Calculated properties

Q: What does DFT-r2SCAN give for Ca4BiAs (I4mm, tetragonal) (pressurized to 2 GPa)?
A: The lowest optical phonon at the zone centre (negative if imaginary) is 75.26 cm⁻¹.

Task: estimate the vdW-DF2 result for ZnSiO3 (Imm2, orthorhombic) (initial space group Cm) (remark: doubtful: it includes the strain energy of another functional's geometry).
Answer: energy relative to the Imm2 structure -0.040 meV/atom

Q: What does SevenNet-l3i5+D3(BJ) (machine-learned potential) give for CsCl-type CsAu (Pm-3m) (-2.4% uniaxial strain along [001])?
A: The volume is 38 Å³ per atom.
In experiments on unstrained CsAu (Pm-3m), the volume is 38.71 Å³/atom (diffraction).

Task: estimate the DFT-PBE result for GaAl2N2P (P21, monoclinic) (under uniaxial strain of +1% in the [100] direction) (remark: doubtful).
Answer: hole mass (harmonic mean over directions) 0.480 m_e

Task: estimate the DFT-PBE result for MgTe (P63mc, hexagonal).
Answer: calculated smallest direct gap 2.482 eV
Measurements on MgTe (F-43m) find a band gap of 3.6 eV.

Q: What does PET-OMat-S (machine-learned potential) give for Y2Ag2MgSn (P3m1, trigonal)?
A: The volume is 24 Å³ per atom.

Q: What does PET-OMat-S (machine-learned potential) give for Ga4PAs2Sb (Pm) (remark: without LO-TO splitting)?
A: The top optical phonon is 321 cm⁻¹.

Task: estimate the DFT-PBE result for Co2PtPd (P4mm) (-3.6% biaxial strain in the (110) plane, other dimensions held).
Answer: calculated band gap 0.0 eV

Task: estimate the HSE06@PBE result for SnGeSi4O12 (C2, monoclinic) (pressurized to 8 GPa).
Answer: calculated smallest direct gap 5.851 eV

Q: What does DFT-PBEsol give for Ti2N2S (Cmc21)?
A: The density is 2.931 g/cm³, the mean distance to the nearest neighbour is 1.969 Å, the lattice constant a is 11.29 Å, the lattice constant b is 5.902 Å, the lattice constant c is 5.298 Å and the mean distance from the S site to its 2 nearest neighbours is 2.280 Å.

Q: What does DFT-PBEsol give for Al4TeSeS2 (Pm, monoclinic)?
A: The hole mass (harmonic mean over directions) is 0.922 m_e.

Q: What does DFT-r2SCAN give for Cu2InAlO4 (P-3m1, trigonal)?
A: The bulk modulus is 158 GPa.

Task: estimate the DFT-PBE result for SnGe3O8 (C2/m, monoclinic).
Answer: lattice constant a 9.097 Å, lattice constant b 5.996 Å, lattice constant c 4.582 Å, density 6.173 g/cm³, mean distance to the nearest neighbour 1.924 Å and β of the conventional cell 90.76 °

Task: estimate the GFN1-xTB (tight binding) result for InGaN2 (P3m1, trigonal) ((10-10) in-plane biaxial strain of +1.5%, no out-of-plane cell relaxation).
Answer: energy relative to the unstrained cell 4.174 meV/atom and mean in-plane stress, positive in tension 2.909 GPa

Task: estimate the DFT-PBE result for Sc2InAl3N6 (Amm2, orthorhombic).
Answer: lattice constant a 4.392 Å, lattice constant b 4.397 Å, lattice constant c 12.92 Å, density 4.923 g/cm³, mean distance to the nearest neighbour 2.063 Å and shortest distance from Al to its first shell of neighbours 1.993 Å

Q: What does DFT-PBE give for TaWMoP3 (Cm) (-3% biaxial strain in the (100) plane)?
A: The density of states within about 0.2 eV of the Fermi level is 0.468 states/eV per atom, the energy relative to the unstrained cell is 36.65 meV/atom and the mean in-plane stress, positive in tension is -13.52 GPa.